Within HSE, TaPt [Pmma] (-2% uniaxial strain along [001]) (remark: without LO-TO splitting) is found to have an ω_max(Γ) of 179 cm^-1.
Within r²SCAN, SrCa3Sb4N4 [Cm] is found to have a ΔEf of -0.66 eV/atom.
Within HSE12s, AgIn2AsTe2 [I-4m2] is found to have a theoretical band-gap energy of 0.58 eV.
Mg3La3Zn2Al [P-62m] was studied in HSEsol, where its density of electronic states g(E) within roughly 0.2 eV on either side of the Fermi level equals 0.613 states/eV per atom, its Hill-averaged shear modulus GH equals 23.04 GPa, its Young's modulus (Voigt–Reuss–Hill average) equals 59.62 GPa, its elastic stiffness c11 equals 65.78 GPa, its elastic stiffness c12 equals 37.94 GPa and its elastic stiffness c13 equals 36.44 GPa.
hexagonal diamond Si [P63/mmc] (-0.5% [0001] uniaxial strain) was studied in GFN1-xTB (tight binding), where its elastic strain energy equals 0.264 meV per atom and its uniaxial stress (tension positive) equals -0.773 GPa.
Within r²SCAN, LaPdZnSi2 [I-4m2] is found to have a lowest zone-centre optic mode frequency (negative when imaginary) of 85.56 cm^-1.
Within DFT-LDA, Sn2Bi2S5 [Cm] is found to have a mean atomic volume of 25.4 Å^3/atom.
Within r²SCAN, ordered ScP0.5As0.5 [R-3m] is found to have a mean atomic volume of 19.7 Å^3/atom.
anti-ReO3 Cu3N (biaxial ε∥ = +1.6%, (110) plane) was studied in MS2 (remark: doubtful: the gap is so narrow that the bands may be crossed or inverted), where its theoretical band-gap energy equals 0.11 eV. In the lab, unstrained Cu3N (Pm-3m) shows a band gap of 1.75 eV.
Within DFT-LDA, In3Ga3S3Te2Se [P31m] is found to have a mean atomic volume of 26.1 Å^3/atom.
Within MACE-MPA-0 (machine-learned potential), SrMgCuGa [R3m] is found to have a bulk elastic modulus of 33 GPa.
InGaP2 [P3m1] (at 1.5 GPa) was studied in GW (G₀W₀@PBE), where its theoretical band-gap energy equals 1.38 eV. As measured, InGaP2 (phase not stated) has a band gap of 1.83 eV (p-type layer in tandem cell).
Cd3ZnSTe3 [P3m1] was studied in TASK, where its me* equals 0.18 m0.
Within GGA-PBEsol, Cs2KNa3F6 [C2] (remark: without LO-TO splitting) is found to have an ω_max(Γ) of 334 cm^-1.
Within PBEsol+U, SrLaIr4 [F-43m] is found to have a density of electronic states g(E) within roughly 0.2 eV on either side of the Fermi level of 1.000 states/eV per atom.
Within r²SCAN, Hf2GaN [P63/mmc] (+1.5% [1-100] uniaxial strain) is found to have a mean atomic volume of 15.5 Å^3/atom.
Within evGW@r2SCAN, orthorhombic Sb2S3 is found to have a theoretical smallest valence-to-conduction band gap at the same k-point of 1.822 eV. In experiments on it, the smallest direct gap is 1.72 eV (single crystal, direct, optical absorption).
CsNaPH [P3m1] (at 1 GPa) was studied in r²SCAN, where its volume change equals -5.519 %.
TiNi2 [Fd-3m] was studied in PET-OMat-S (machine-learned potential), where its longitudinal sound speed in the polycrystalline material equals 6.436 km s⁻¹, its isotropic aggregate VS equals 3.516 km s⁻¹ and its ΘD (elastic) equals 503.5 K.
Hg6SeTe5 [P3m1] (lattice fixed to that of Cd6SeTe5) was studied in r²SCAN, where its theoretical band-gap energy equals 0.00 eV.
CsCa4As3 [P4/mmm] was studied in GGA-PBEsol (remark: doubtful), where its relative permittivity εr (electronic contribution, averaged over directions) equals 6.574 and its zero-frequency electronic refractive index (directional average) equals 2.564.
Within PET-OMAD-S (machine-learned potential), LaAg2In2 [Fmmm] (remark: doubtful: it relaxed to a cell whose proportions differ from the given one's by over 8%) is found to have a maximum phonon frequency at Γ (simulation cell) of 188.0 cm^-1.
BaNiF6 [R-3] was studied in evGW0@r2SCAN, where its theoretical band-gap energy equals 6.09 eV.
Rb3CuI2 [Immm] (biaxial ε∥ = +1.5%, (001) plane) was studied in MACE-MPA-0 (machine-learned potential), where its lowest zone-centre optic mode frequency (negative when imaginary) equals 29.65 cm^-1.
B1 TaC (biaxial ε∥ = -1.6%, (110) plane) was studied in rev-vdW-DF2, where its mean atomic volume equals 10.8 Å^3/atom. As measured, unstrained TaC (Fm-3m) has a volume of 11.04 Å³/atom (diffraction).
Ca3Al2Te6 [R3] was studied in r²SCAN, where its lowest zone-centre optic mode frequency (negative when imaginary) equals 20.78 cm^-1.
MnFe2Co3 [P2/m] was studied in MEAM (force field), where its Hill-averaged shear modulus GH equals 70.53 GPa, its Young's modulus (Voigt–Reuss–Hill average) equals 189.4 GPa, its νH equals 0.343, its longitudinal sound speed in the polycrystalline material equals 5.974 km s⁻¹, its isotropic aggregate VS equals 2.923 km s⁻¹ and its ΘD (elastic) equals 432.9 K.
Ca2ZnSnN [P4/mmm] (lattice fixed to that of Ca2MgSnN) was studied in AM05, where its density of electronic states g(E) within roughly 0.2 eV on either side of the Fermi level equals 0.557 states/eV per atom.
LaScCu2O4 [P-3m1] was studied in r²SCAN, where its ΔEf equals -2.44 eV/atom.
Zr3VC4 [Cmmm] (lattice fixed to that of Zr3TaC4) was studied in BLYP, where its density of electronic states g(E) within roughly 0.2 eV on either side of the Fermi level equals 0.418 states/eV per atom.
Within r²SCAN, CaMg6Y [P-6m2] is found to have a phonon contribution to the basal-plane electrical resistivity at room temperature of 20.59 μΩ-cm, a phonon contribution to the c-axis resistivity at room temperature of 23.00 μΩ-cm, a λep of 0.315 and an electron mean free path at room temperature of 7.826 nm.
ZrAuGa2 [P4/mmm] was studied in TM (remark: doubtful), where its mean Fermi speed equals 6.445 10⁵ m/s.